First-principles data

Ga3AsSb2 (space group I-4m2), [001] axis strained uniaxially by +2.4% by MACE-MPA-0+D3(BJ) (machine-learned potential) => volume per atom 27 Å³ per atom
ordered Ta0.5Nb0.5N (space group C2) by GGA-PBE => shortest Ta nearest-neighbour distance 2.045 Å, distance from Ta to its farthest first-shell neighbor 2.174 Å
NbNiSi (space group F-43m) by PET-OMAD-S (machine-learned potential) (remark: without LO-TO splitting) => ω_max(Γ) 300 cm-1
Cr2ZrN3 (space group I4/mmm) by GGA-PBE (remark: not the ground state) => volume per atom 10 Å³ per atom
TiAlPbLaO6 (space group F-43m), [001] axis strained uniaxially by +1% by HSEsol => computed smallest direct gap 4.244 eV
Sn2CdMgO6 (space group R3) by MACE-MPA-0 (machine-learned potential) => C44 42.42 GPa, Voigt-Reuss-Hill Poisson ratio ν_VRH 0.316, polycrystalline longitudinal sound velocity 5.795 km s⁻¹, transverse sound velocity vt of the polycrystalline aggregate 3.009 km s⁻¹, elastic Debye temperature θD 431.9 K
VNbSi2 (space group Pmmm) by GGA-PBE => computed bandgap energy 0.0 eV
VSiC2 (space group P3m1) by r²SCAN => N(E) within ~0.4 eV of EF 0.448 states/eV per atom
ordered Mg0.5Zn0.5O (space group Pm), biaxial ε∥ = +1%, (001) plane by HSE06@PBE => computed smallest direct gap 3.928 eV [experiment: Mg0.5Zn0.5O (alloy, P63mc): band gap 4.5 eV (film)]
Pt2Mo (space group Immm) by GGA-PBEsol => computed bandgap energy 0.0 eV
HgCs2Br4 (space group P2_1), at the lattice parameters of Cs2HgI4 by HSE06@PBE => computed smallest direct gap 3.942 eV
villiaumite (NaF), +1.5% equibiaxial strain in (111), other strain components zero by GGA-PBEsol => strain energy per atom 1.936 meV per atom, mean in-plane stress σ∥ (positive = tensile) 1.612 GPa
GeBiInSe4 (space group I-4m2) by LDA => volume per atom 25 Å³ per atom
ordered W0.5Mo0.5Se2, free-standing 2D crystal by LDA => ionization potential (IP) 5.5 eV
CrMoC2Se2 (space group P2/m) by PET-OMat-S (machine-learned potential) => enthalpy of formation 0.6 eV atom⁻¹
SiSH2 (space group P4/mmm) by rev-vdW-DF2 => N(E) within ~0.2 eV of EF 0.237 states/eV per atom, average band velocity magnitude at EF 4.380 10⁵ m/s
MgCr3Ni4O12 (space group Im-3) by PBE+U => unit cell dimension a 7.318 Å
BiCd3NAs2 (space group P-6m2), under 3 GPa by GGA-PBE => N(E) within ~0.2 eV of EF 0.258 states/eV per atom
NbKO3 (space group Pm-3m), +2% equibiaxial strain in (001), other strain components zero by GGA-PBEsol => computed bandgap energy 1.4 eV
AlGaInAs3 (space group P3m1), uniaxial strain ∥ [11-20]: +1.5%, transverse dimensions constant by SevenNet-0 (machine-learned potential) => strain energy per atom 1.510 meV per atom, axial stress under uniaxial loading (tensile positive) 1.247 GPa
WAl5 (space group P6322) by LDA => N(E) within ~0.4 eV of EF 0.179 states/eV per atom
SnHfO3 (space group R-3) by r2SCAN+rVV10 => volume per atom 17 Å³ per atom
Ba2WO5 (space group Pnma) by GGA-PBE => volume per atom 16 Å³ per atom
NiI2, sheet by PBEsol+U (remark: not the ground state) => net magnetic moment μ 0.7 μB/atom